First-principles data

When KScTe₂ (R3̄m, No. 166) is calculated with hybrid DFT (HSE06), the calculated least direct gap is 2.24 eV and the calculated band gap with spin-orbit coupling is 1.23 eV.

We ran DFT (r2SCAN) on the (011) surface of Ba4VN4 (P-1) and found that its surface energy is 0.35 J/m2.

When the (101) face of Cu₂GeTeSe₂ (Imm2, No. 44) is calculated with r²SCAN+rVV10, the surface energy is 0.48 J/m2.

When L12 TiIr₃ (Pm3̄m, No. 221) is calculated with DFT (r2SCAN), the shear modulus is 182 GPa and the Young's modulus is 459 GPa.

We ran DFT (r2SCAN) on Y₂SiO₅ (yttrium oxyorthosilicate) (C2/c, No. 15) and found that its volume is 14.2 Å³/atom.

We ran DFT (r2SCAN) on Zr₃As₂ (Pnma, No. 62) and found that its shear modulus is 67 GPa and its Young's modulus is 173 GPa.

When Ra8In8O19 (Cm) is calculated with hybrid DFT (HSE06), the net magnetic moment is 0.00 μB/atom.

When the (301) face of α-niobium hemicarbide (Pnma, No. 62) is calculated with r²SCAN+rVV10, the work function is 4.32 eV.

When the (201) face of HgIBr (mercuric bromoiodide) (Cmc2₁, No. 36) is calculated with r²SCAN+rVV10, the surface energy is 0.17 J/m2.

When Zr₄N₃ (C2/m, No. 12) is calculated with DFT (PBEsol), the density is 7.13 g/cm³, the energy above competing phases is -3 meV/atom and the states at Fermi level is 0.36 per eV per atom.

When D03 Fe₃Ga is calculated with DFT (r2SCAN), the volume is 12.2 Å³/atom. In the lab, Fe3Ga (Pm-3m) shows a volume of 12.45 Å³/atom (diffraction).

We ran r²SCAN+rVV10 on 1T-NiTe2 (P-3m1) and found that its exfoliation energy is 36.0 meV/Å².